{"formula": "Co3Pt2", "sg": "No. 164", "case": "under biaxial strain of -1.5% in the (0001) plane", "xc": "MACE-MPA-0 (machine-learned potential)", "volume [Å³ per atom]": 13}
{"formula": "LaTiNi2Ge2", "sg": "P-3m1", "case": "+1% biaxial strain in the (0001) plane", "xc": "TM", "density of states within about 0.2 eV of the Fermi level [states/eV per atom]": 0.669}
{"formula": "TaCo4Ge6", "sg": "I-42m", "xc": "PET-OMat-S (machine-learned potential)", "volume [Å³ per atom]": 15}
{"formula": "MnPb4", "sg": "No. 69", "case": "under biaxial strain of -2% in the (001) plane", "xc": "CHGNet 0.3.0 (machine-learned potential)", "remark": "not the ground state", "volume [Å³ per atom]": 31}
{"formula": "CoRu", "sg": "No. 166", "case": "at p = 9 GPa", "xc": "r²SCAN-L", "volume [Å³ per atom]": 12}
{"formula": "YInOS2", "sg": "No. 129", "xc": "DFT (r2SCAN)", "bulk modulus [GPa]": 85}
{"formula": "InSiO3", "sg": "No. 162", "xc": "DFT (PBEsol)", "electron effective mass [electron masses]": 0.31}
{"formula": "NiTi", "sg": "No. 157", "case": "ε_[0001] = -1%, uniaxial", "xc": "PBEsol+DMFT", "largest lasting moment of a d shell in the paramagnet [μB]": 0.300, "largest instantaneous moment of a d shell [μB]": 1.659, "mass enhancement of the quasiparticles": 1.320}
{"formula": "RbKNaSb", "sg": "No. 186", "xc": "DFT (PBEsol)", "lattice constant a [Å]": 5.631, "lattice constant c [Å]": 11.24, "density [g/cm³]": 2.898, "mean distance to the nearest neighbour [Å]": 3.465}
{"formula": "C14H10N4S4", "sg": "No. 12", "xc": "DFT (r2SCAN)", "remark": "doubtful: it includes the strain energy of another functional's geometry", "formation energy [eV per atom]": 0.1}
{"formula": "Ca2PtO4", "sg": "Cmmm", "xc": "WC", "computed smallest direct gap [eV]": 1.627}
{"formula": "C4H10N4O2", "sg": "No. 2", "xc": "rVV10", "remark": "doubtful: the cell isn't fully relaxed", "volume [Å³ per atom]": 8, "experiment": "volume = 8.77 Å³/atom (295 K, diffraction)"}